DFT results

Formula  Symmetry  Functional  Lattice thermal conductivity along the a axis at room temperature from the Boltzmann transport equation with r2SCAN [W m⁻¹ K⁻¹]  r2SCAN lattice thermal conductivity κL in the b direction at room temperature from the phonon Boltzmann equation [W m⁻¹ K⁻¹]  Lattice thermal conductivity κL in the c direction at room temperature from the phonon BTE with the r2SCAN functional [W m⁻¹ K⁻¹]  Phonon mean-free-path at a normalised accumulated thermal conductivity of 0.5 at room temperature (Peierls–Boltzmann equation, r²SCAN) [nm]  Average lattice thermal conductivity κL at room temperature without isotope scattering (Boltzmann transport equation, r2SCAN) [W m⁻¹ K⁻¹]  Fractional four-phonon contribution to the inverse lifetime of heat-carrying phonons at room temperature from Boltzmann transport theory at the r2SCAN level [%]  experiment
ScBr3  R-3  r2SCAN+rVV10  2.35  2.35  0.69  16.1  1.80  13.4  -
γ-Y2Si2O7  -  r²SCAN  5.55  5.71  6.16  33.4  5.86  13.1  Y2Si2O7 (C2/m): thermal conductivity = 5.4 W/(m K) (295 K)
Be3ZnTe4  P-43m  r²SCAN  24.37  24.37  24.37  140.6  27.54  8.0  -
MgSnP2O8  C2/m  r²SCAN  8.31  10.58  5.32  28.7  8.21  5.7  -
Sn5AuAg2P6  Cm  r²SCAN  0.59  0.49  0.56  16.5  0.54  24.0  -
Nd2SrTe4  P2/m  r2SCAN+rVV10  3.04  3.74  2.36  22.0  3.00  8.0  -
Mo3W4Te6S8  R3  r2SCAN+rVV10  23.57  23.57  2.36  186.5  16.95  1.7  -
BaGeSi  P21/m  r²SCAN  1.03  1.27  1.08  28.5  1.13  6.8  -
ordered CuInSe0.5S1.5  C2  r²SCAN  7.59  6.36  7.06  203.0  6.96  16.9  -
Cs2LiBiO3  P21/m  r²SCAN  0.57  1.17  0.65  8.4  0.79  19.0  -
Mg6LuKS8  Fm-3m  r²SCAN  2.01  2.01  2.01  8.0  2.03  15.0  -
zincblende AlSb  -  r2SCAN+rVV10  56.28  56.28  56.28  322.9  58.67  21.0  thermal conductivity = 0.59 W/(cm K) (298 K), thermal conductivity = 60 W/(m K) (298 K, undoped)